{"compound": "ordered Sc0.5Al0.5N", "space_group": "R-3m, #166", "method": "PBE", "m_e* [m₀]": 0.37}
{"compound": "alpha-Mg3Sb2", "method": "HSE06@PBE", "computed band gap [eV]": 0.65, "experiment": "band gap = 0.82 eV (α, 298 K)"}
{"compound": "ordered Mg0.5Zn0.5O", "space_group": "P3m1, #156", "system": "(0001) in-plane biaxial strain of +0.75%", "method": "PBEsol", "lattice parameter a [Å]": 3.290, "lattice constant c [Å]": 5.075, "density [g/cm^3]": 4.248, "mean nearest-neighbor separation [Å]": 1.977, "shortest Mg–neighbor distance in the first coordination shell [Å]": 1.970, "maximum first-shell Mg–neighbour separation r_max [Å]": 1.994}
{"compound": "ordered CuBr0.75Cl0.25", "space_group": "P-43m, #215", "method": "PBE", "bulk modulus [GPa]": 43}
{"compound": "wurtzite AlN", "system": "under 15 GPa pressure", "method": "MEAM (force field)", "V/N [Å³ per atom]": 9.9, "experiment": "AlN (P63mc) at ambient pressure: volume = 10.43 Å³/atom (diffraction)"}
{"compound": "HfNbC2", "space_group": "P-3m1, #164", "method": "SevenNet-l3i5 (machine-learned potential)", "bulk modulus [GPa]": 258}
{"compound": "ordered Ga0.25Al0.75N", "space_group": "P-4m2, #115", "system": "+3% strain applied along the [001] axis", "method": "PBEsol", "isotropic aggregate V_S [km s⁻¹]": 5.352, "Debye temperature from elastic wave velocities [K]": 800.4}
{"compound": "cubic Rb2Te", "method": "PBE", "bulk modulus [GPa]": 11}
{"compound": "zinc-blende InP", "system": "(110) in-plane biaxial strain of -1%", "method": "MACE-MPA-0 (machine-learned potential)", "E(ε) − E(0) [meV atom⁻¹]": 2.047, "average in-plane normal stress (+ tensile, − compressive) [GPa]": -1.231}
{"compound": "Al3N2P", "space_group": "P3m1, #156", "method": "PET-MAD-S 1.6 (machine-learned potential)", "C44 [GPa]": 70.70, "Hill-averaged Poisson ratio": 0.278, "calculated Vickers hardness (empirical relation) [GPa]": 11.42, "polycrystalline longitudinal sound velocity [km s⁻¹]": 9.151, "isotropic aggregate V_S [km s⁻¹]": 5.072, "Debye temperature from elastic wave velocities [K]": 712.2}
{"compound": "Y4BiAs3", "space_group": "Pm-3m, #221", "method": "LAK", "remark": "doubtful: it includes the strain energy of another functional's geometry", "heat of formation [eV per atom]": -1.36}
{"compound": "B1 NbC", "method": "SCAN", "near-Fermi-level density of states (DOS, window half-width ≈ 0.2 eV) [states/eV per atom]": 0.359, "mean Fermi speed [10⁵ m/s]": 8.309}
{"compound": "Al", "space_group": "Fm-3m", "system": "+1.5% biaxial strain in the (001) plane", "method": "PBEsol", "remark": "doubtful: the k-mesh, or the interpolation on it, may be too coarse", "V/N [Å³ per atom]": 16.5, "experiment": "unstrained Al (Fm-3m): volume = 16.60 Å³/atom (diffraction)"}
{"compound": "Ba2LaSbO6", "space_group": "R-3, #148", "method": "HSE06@PBE", "computed band gap [eV]": 5.97}
{"compound": "Pd2AuCuSn", "space_group": "P3m1", "method": "PET-MAD-S 1.6 (machine-learned potential)", "heat of formation [eV per atom]": -0.11}
{"compound": "K4BrCl3", "space_group": "Pm-3m", "method": "PET-OMAD-S (machine-learned potential)", "Hill shear modulus [GPa]": 9.26, "Young's modulus (Voigt–Reuss–Hill average) [GPa]": 23.58, "highest Γ-point phonon frequency of the simulation cell [1/cm]": 150.5, "ΔE_mix vs. Fm-3m KCl and Fm-3m KBr [meV atom⁻¹]": 6.968, "Hill-averaged Poisson ratio": 0.273, "polycrystalline longitudinal sound velocity [km s⁻¹]": 3.635}
{"compound": "TiTaCu2", "space_group": "P-6m2, #187", "method": "r2SCAN", "V/N [Å³ per atom]": 14.8}
{"compound": "TiAg3", "space_group": "P4/mmm, #123", "method": "PBEsol", "heat of formation [eV per atom]": 0.02}
{"compound": "α-NiS", "method": "LDA", "near-Fermi-level density of states (DOS, window half-width ≈ 0.2 eV) [states/eV per atom]": 0.600}
{"compound": "SiC", "space_group": "P3m1, #156", "system": "under 2.5 GPa pressure", "method": "PBEsol", "computed E_g^dir [eV]": 2.741, "experiment": "SiC (cubic, F-43m) at ambient pressure: smallest direct gap = 6.0 eV (300 K)"}
{"compound": "hexagonal close-packed Li", "method": "PBEsol", "near-Fermi-level density of states (DOS, window half-width ≈ 0.2 eV) [states/eV per atom]": 0.489, "mean Fermi speed [10⁵ m/s]": 7.631, "orientationally averaged unscreened plasma frequency [eV]": 6.498, "intraband plasma frequency ω_p (E ∥ ab) [eV]": 6.406, "intraband plasma energy for polarisation parallel to the c axis [eV]": 6.680, "direction-averaged ρλ [10⁻¹⁶ Ω m²]": 9.679, "experiment": "Li (Im-3m): plasma energy = 6.4 eV (Drude fit to optical data)"}
{"compound": "HfTaC", "space_group": "R3m", "method": "PBEsol", "remark": "without LO-TO splitting", "highest optical phonon frequency at Γ [1/cm]": 659}
{"compound": "α-cristobalite SiO2", "space_group": "P41212, #92", "method": "PET-OMAD-S (machine-learned potential)", "Hill shear modulus [GPa]": 37.88, "Young's modulus (Voigt–Reuss–Hill average) [GPa]": 55.63, "C11 [GPa]": 50.60, "C12 [GPa]": 1.75, "C13 [GPa]": -8.36, "C33 [GPa]": 40.24, "experiment": "shear modulus = 39.1 GPa (α-cristobalite, 298 K, Voigt-Reuss-Hill average), Young's modulus = 65 GPa (low cristobalite, 296 K), C11 = 59.4 GPa (single crystal, Brillouin scattering), C12 = 3.8 GPa (single crystal, Brillouin scattering), C13 = -4.4 GPa (Brillouin scattering), C33 = 42.4 GPa (Brillouin scattering)"}
{"compound": "CuAl3", "space_group": "P4/mmm, #123", "method": "LDA", "V/N [Å³ per atom]": 14.2}
{"compound": "TiMoN", "space_group": "I41md, #109", "system": "at the lattice parameters of WMoN", "method": "r2SCAN", "near-Fermi-level density of states (DOS, window half-width ≈ 0.2 eV) [states/eV per atom]": 0.662, "orientationally averaged unscreened plasma frequency [eV]": 3.364, "intraband plasma frequency ω_p (E ∥ ab) [eV]": 3.613, "intraband plasma energy for polarisation parallel to the c axis [eV]": 2.803, "direction-averaged ρλ [10⁻¹⁶ Ω m²]": 13.33, "ab-plane ρ × λ [10⁻¹⁶ Ω m²]": 12.41}
{"compound": "alpha-Sn", "space_group": "Fd-3m, #227", "method": "PBE", "remark": "without LO-TO splitting", "highest optical phonon frequency at Γ [1/cm]": 180, "experiment": "Sn (alpha-Sn, diamond structure, Fd-3m): highest zone-centre phonon = 197 cm⁻¹ (film, Raman spectroscopy)"}
{"compound": "ordered Si0.5Ge0.5", "space_group": "P-6m2, #187", "system": "(10-10) in-plane biaxial strain of -3.6%", "method": "Tersoff (force field)", "E(ε) − E(0) [meV atom⁻¹]": 34.12, "average in-plane normal stress (+ tensile, − compressive) [GPa]": -7.430}
{"compound": "Ba2NH", "space_group": "R-3m, #166", "system": "biaxially strained by +1% in the (0001) plane, cell otherwise fixed", "method": "PET-OMat-S (machine-learned potential)", "E(ε) − E(0) [meV atom⁻¹]": 1.364, "average in-plane normal stress (+ tensile, − compressive) [GPa]": 0.868}
{"compound": "tetragonal SiS2", "space_group": "I-42d, #122", "method": "GW (G₀W₀@PBE)", "computed band gap [eV]": 4.29}
{"compound": "AlBAs2", "space_group": "P-4m2, #115", "system": "+1% strain applied along the [100] axis", "method": "optB88-vdW", "E(ε) − E(0) [meV atom⁻¹]": 0.892, "uniaxial normal stress (compression negative) [GPa]": 1.513}
{"compound": "B1 ZnO", "method": "PW91", "V/N [Å³ per atom]": 10.1, "experiment": "ZnO (P63mc): volume = 11.90 Å³/atom (293 K, diffraction)"}
{"compound": "BeTe", "space_group": "F-43m, #216", "system": "(110) in-plane biaxial strain of +3.6%", "method": "GFN1-xTB (tight binding)", "V/N [Å³ per atom]": 22.6}